First-principles data

Compound; Space group; System; Theory; Remark; Result; measured
NbMo2Se4Te2; Cm; ultrathin sheet, layer number N = 1; rVV10; -; E_f -0.39 eV per atom; -
Pt2CuGa; I4/mmm; Ga_{Cu}^0 center, relative to the pure elements, supercell of 32 atoms; TM; doubtful: it includes the strain energy of another functional's geometry; ΔE_f -0.62 eV; -
Al2InGaTeSeS2; Pm; -; HSE06; doubtful: it includes the strain energy of another functional's geometry; enthalpy of mixing ΔH_mix from the Pm end members In3GaTeSeS2 and Al3GaTeSeS2 -3.763 meV per atom; -
EuI2; P21/c; (001) surface, 7.7 Å film; HSE06; -; magnetization M 2.33 μB per atom; -
Sc4PS4; I4/m; Va_{Sc}^0 center, 36-site supercell; PBEsol; -; N(E) within ~0.4 eV of E_F 0.208 states/eV per atom; -
barium zincate; P3_121; -; rigid-ion Morse (force field); -; mean atomic volume 17.1 Å³/atom; volume = 17.00 Å³/atom (diffraction)
YZn2Ge2; Cmcm; -; HSE06; -; N(E) within ~0.2 eV of E_F 0.245 states/eV per atom; -
GeSiC3; Cm; Sn_{C} center (site 6 of 6), substitution level 1/18; LDA; -; N(E) within ~0.4 eV of E_F 0.114 states/eV per atom; -
ZrRhZnIn; F-43m; (1 1 0) face, film thickness 4.6 Å; HSE06; -; E_vac − E_F 4.19 eV; -
Ca4Cu3Al; Pmm2; neutral Al vacancy, 32-atom cell, from the pure elements; PBEsol; -; ΔE_f 0.72 eV; -
Ba2Fe2OSe2F2; I4/mmm; Va_{F}^0 center, 36-site supercell; r²SCAN; -; "mean outward displacement of first-shell atoms from the defect site -0.010 Å; largest host-atom relaxation distance 0.222 Å"; -
Mg4SnGeO8; F-43m; -; PBEsol; -; "hole effective mass (harmonic mean over directions) 0.822 m_0; VRH shear modulus G 79.14 GPa; E_VRH 203.4 GPa; highest Γ-point phonon frequency of the simulation cell 749.3 1/cm; enthalpy of mixing ΔH_mix from the Fd-3m end members Mg2GeO4 and Mg2SnO4 11.91 meV per atom; Poisson's ratio (Voigt–Reuss–Hill average) 0.285"; -
TiNb2N3; P-6m2; H_{N} center (site 2 of 3), dopant: H, 16.7%; r²SCAN; -; N(E) within ~0.4 eV of E_F 0.369 states/eV per atom; -
Fe2Ni3Al3; Amm2; -; PBEsol; -; magnetization M 0.52 μB per atom; -
KTlCl2; R3m; (11-20) surface, 4.3 Å film; r²SCAN+SOC; -; calculated electronic band gap 4.20 eV; -
Au12Ag3Zn; P4/mmm; neutral Ag vacancy (site 1 of 2), 32-atom cell, from the pure elements; LDA; doubtful: it includes the strain energy of another functional's geometry; ΔE_f 1.52 eV; -
HfZrSe2Te2; Pm; Se_{Te}^0 center (site 1 of 4), relative to the pure elements, supercell of 24 atoms; r²SCAN+D3(BJ); -; ΔE_f -0.77 eV; -
Sc3Co2In4; P-6; Mn_{Co} center (6-fold site), substitution level 1/6; r²SCAN+rVV10; -; "N(E) within ~0.4 eV of E_F 0.453 states/eV per atom; spin polarisation near the Fermi level -22.75 %; total magnetization of the cell 6.356 μ_B; maximum atom-resolved spin moment 3.973 μ_B"; -
Zr2TiTe6; -; Zr_{Te}^0 center (next to 2 Ti and 1 Zr) in a sheet, relative to the pure elements, supercell of 27 atoms; HSE06; doubtful: it includes the strain energy of another functional's geometry; ΔE_f 2.68 eV; -
Co3Ga4; R-3m; Fe substituting for Co (11-fold site), 1 in 12; PBEsol; -; "N(E) within ~0.4 eV of E_F 0.753 states/eV per atom; spin polarisation near the Fermi level -9.57 %; total magnetization of the cell 1.544 μ_B; maximum atom-resolved spin moment 1.053 μ_B"; -
HfTi3C2N2; P4mm; (1 1 0) face, film thickness 4.4 Å; HSE06; doubtful; E_vac − E_F 2.83 eV; -
TaMn4Rh; F-43m; Ti substituting for Mn, 1 in 16; MS2; doubtful: the average over energy may be far from the value at the Fermi level itself, and can even change the other way; N(E) within ~0.4 eV of E_F 1.117 states/eV per atom; -
tantalum disilicide; P3_112; Mg_{Ta} center, substitution level 1/9; r²SCAN; -; N(E) within ~0.4 eV of E_F 0.260 states/eV per atom; -
NaIn2BiI6; R3; Br_{I} center (site 1 of 2), dopant: Br, 16.7%; r²SCAN; -; "calculated width of the largest electronic gap close to E_F 2.270 eV; calculated energy separation between the highest filled and lowest empty states 2.270 eV"; -
Zn3STe2; Imm2; -; SevenNet-0+D3(BJ) (machine-learned potential); -; "VRH shear modulus G 14.14 GPa; E_VRH 39.23 GPa; Poisson's ratio (Voigt–Reuss–Hill average) 0.387; aggregate compressional wave velocity V_P 3.794 km s⁻¹; speed of sound (shear waves, polycrystal) 1.629 km s⁻¹; elastic-constant Debye temperature T_D 187.2 K"; -
thorium(IV) nitride; R-3m; N_{i}^0 center, 28-site supercell; optB88-vdW; doubtful: the moment doesn't fit the electron count, so bands are partly filled on this k-mesh; "calculated width of the largest electronic gap close to E_F 1.440 eV; calculated energy separation between the highest filled and lowest empty states 0.000 eV"; undoped Th3N4 (R-3m): band gap = 1.7 eV
TiNbMo; P3m1; (11-20) surface, 4.5 Å film; optB88-vdW; -; E_vac − E_F 4.08 eV; -
Ti2WMoS8; Imm2; neutral S vacancy (site 1 of 4), 24-atom cell; r²SCAN+rVV10; doubtful: the average over energy may be far from the value at the Fermi level itself, and can even change the other way; N(E) within ~0.4 eV of E_F 0.342 states/eV per atom; -
MgPt6Bi; P4/mmm; -; r²SCAN+rVV10; -; N(E) within ~0.4 eV of E_F 0.495 states/eV per atom; -
Ca2LaAg2Al7; R-3m; -; PBEsol; -; mean atomic volume 20.1 Å³/atom; -
CoAgAl2; Fm-3m; -; PBEsol; -; "N(E) within ~0.2 eV of E_F 0.568 states/eV per atom; ⟨v_F⟩ 5.301 10⁵ m/s; VRH shear modulus G 46.95 GPa; E_VRH 127.4 GPa; elastic stiffness constant C11 175.3 GPa; elastic stiffness constant C12 134.8 GPa"; -
Ti6PtAu; Pm-3; Pd_{Au} center, substitution level 1/4; optB88-vdW; -; N(E) within ~0.4 eV of E_F 1.225 states/eV per atom; -